Task: estimate the rev-vdW-DF2 result for Bi3InTe6 (space group R3m).
Answer: atomic volume 34 Å^3/atom

Q: What does DFT-r2SCAN give for Co5Al (space group No. 189)?
A: The atomic volume is 11 Å^3/atom.

Task: estimate the DFT-r2SCAN result for ZrIrAl5 (space group No. 123).
Answer: atomic volume 17 Å^3/atom

Q: What does DFT-r2SCAN give for Ca3Ni3Ga8 (space group No. 71)?
A: The atomic volume is 18 Å^3/atom.

Task: estimate the r2SCAN+rVV10 result for Zn4Se3S (space group No. 215).
Answer: atomic volume 22 Å^3/atom

Task: estimate the DFT-r2SCAN result for HoCuW2O8 (space group No. 13).
Answer: atomic volume 12 Å^3/atom
Experimentally, HoCuW2O8 (P2/c) has a volume of 12.17 Å³/atom (diffraction).

Q: What does DFT-r2SCAN give for Ca2PdIn8 (space group P4/mmm)?
A: The atomic volume is 24 Å^3/atom.

Task: estimate the DFT-r2SCAN result for LuFe10Si2 (space group No. 12).
Answer: atomic volume 13 Å^3/atom

Q: What does r2SCAN+rVV10 give for CdIn2GeAs4 (space group No. 121)?
A: The atomic volume is 27 Å^3/atom.

Q: What does r2SCAN+rVV10 give for CaSnSe2 (space group No. 123)?
A: The atomic volume is 26 Å^3/atom.

Q: What does DFT-r2SCAN give for Y5Si4 (space group No. 14)?
A: The atomic volume is 24 Å^3/atom.

Q: What does r2SCAN+rVV10 give for CuNiCoS4 (space group No. 74)?
A: The atomic volume is 15 Å^3/atom.